* W3VS6Se2 (No. 156), 1 GPa: r2SCAN+D3(BJ)-ATM density of states within about 0.4 eV of the Fermi level 0.089 states/eV per atom, spin polarisation near the Fermi level -50.38 %, largest spin moment on one atom 0.880 μB
* Cr7Si (I4/mmm): MACE-MPA-0 (machine-learned potential) formation energy -0.09 eV per atom
* SbAs5S3Se6 (Cm), +3% uniaxial strain along [100]: rev-vdW-DF2 volume 23.3 Å³ per atom
* GaAl4N5 (Imm2), on the lattice of InAl4N5: PET-OMAD-S (machine-learned potential) bulk modulus 148 GPa
* NaCdI3 (No. 148), (0001) in-plane biaxial strain of -1%: r2SCAN meta-GGA (remark: doubtful) hole mass (harmonic mean over directions) 0.973 m_e
* Fe4Ir (No. 87): PET-OMat-S (machine-learned potential) lowest optical phonon at the zone centre (negative if imaginary) 148.0 cm⁻¹
* CrS (P63/mmc), +1.2% biaxial strain in the (0001) plane: PBEsol+SOC net magnetic moment 0.00 μB per atom
* Pb3Cd2S5 (No. 139), (100) in-plane biaxial strain of +1.5%: DFT-LDA (remark: doubtful: the gap is so narrow that the bands may be inverted) mean electron effective mass 0.23 electron masses
* Sc5SiSeS3 (No. 8): GGA-PBEsol volume 18.1 Å³ per atom
* ethylene glycol (C2H6O2): LC-ωPBE theoretical smallest direct gap 13.35 eV
* ordered Mg0.5Cd0.5Te (No. 123): HSE06 hybrid DFT density of states within about 0.2 eV of the Fermi level 0.227 states/eV per atom, mean Fermi velocity 3.613 10⁵ m/s, shear modulus (Hill average) 27.56 GPa, Young's modulus (Hill average) 70.30 GPa, elastic constant C11 87.16 GPa, elastic constant C12 35.46 GPa
* PbMg2Se3 (No. 11): DFT-LDA (remark: doubtful) mean electron effective mass 0.22 electron masses
* CaIn2GeO6 (No. 148), ordered, space group R-3, 40% unlike pairs: r2SCAN meta-GGA theoretical band gap 2.92 eV
* C14N2H6SeS (P1): r2SCAN+D3(BJ) (remark: doubtful) hole mass (harmonic mean over directions) 0.490 m_e
* BaRh3Pb2 (No. 191): r2SCAN-L (remark: doubtful: it includes the strain energy of another functional's geometry) formation energy -0.27 eV per atom
* Ni3Al (I4/mmm): RPA@PBEsol (remark: doubtful: it includes the strain energy of another functional's geometry) formation energy -0.37 eV per atom [measured: Ni3Al (Pm-3m): formation enthalpy -153 kJ/mol, or -0.397 eV/atom (298 K, Knudsen effusion mass spectrometry)]
* NbIr (No. 51): GGA-PBEsol formation energy -0.53 eV per atom
* tin monoxide (SnO) (No. 31), applied [001]–[010] shear of +3.6%: rev-vdW-DF2 hole mass (harmonic mean over directions) 0.882 m_e, energy relative to the unstrained cell 1.004 meV/atom, shear stress 0.465 GPa
* MgZrNi (No. 189): DFT-LDA volume 16.3 Å³ per atom
* ordered Rb0.5K0.5ScS2 (No. 187): HSE06+BSE binding energy of the lowest direct exciton 0.590 eV, energy of the lowest bright exciton 3.070 eV, refractive index at 589 nm with excitons 2.614
* W3Pt (No. 223): r2SCAN meta-GGA bulk modulus 317 GPa
* SrN6 (No. 11): r2SCAN meta-GGA (remark: without LO-TO splitting) highest zone-center phonon frequency 2305 cm⁻¹
* Sc4GeTe3 (No. 65), ordered, space group Immm, 42% unlike pairs: MACE-MPA-0 (machine-learned potential) formation energy -1.12 eV per atom
* LaAu3O4 (No. 223): AM05 density of states within about 0.4 eV of the Fermi level 0.308 states/eV per atom
* Au2Al3Zn (No. 224): GGA-PBEsol (remark: doubtful) density of states within about 0.4 eV of the Fermi level 0.353 states/eV per atom
* Cs2Na2NiPdSe4 (Pmm2): PET-OMat-S (machine-learned potential) volume 29.5 Å³ per atom
* NdZnPO (No. 166): GGA-PBEsol lattice constant a 3.909 Å, lattice constant c 30.36 Å, density 6.364 g/cm³, mean distance to the nearest neighbour 2.335 Å [measured: a = 3.977, c = 30.975 Å (single crystal, single-crystal X-ray diffraction)]
* Li2ZnGeTe4 (No. 121): SevenNet-l3i5 (machine-learned potential) elastic constant C44 12.21 GPa, Poisson's ratio (Hill average) 0.324, longitudinal speed of sound in a polycrystal 3.018 km/s, transverse speed of sound in a polycrystal 1.540 km/s, elastic Debye temperature 165.3 K
* Y2Ir4InGe3 (P-4m2): HSEsol volume 17.9 Å³ per atom
* Pd5PbAs (P4/mmm), -0.8% biaxial strain in the (001) plane: PET-MAD-S 1.6 (machine-learned potential) energy relative to the unstrained cell 1.291 meV/atom, mean in-plane stress, positive in tension -1.583 GPa
* Ca3V2O7 (No. 139), in the unit cell of Sr3V2O7: r2SCAN meta-GGA net magnetic moment 0.17 μB per atom
* MgIr2Pb2 (No. 59), in the unit cell of MgIr2Sn2: r2SCAN meta-GGA mean distance to the nearest neighbour 2.696 Å, mean distance from the Pb site to its first shell of neighbours 2.901 Å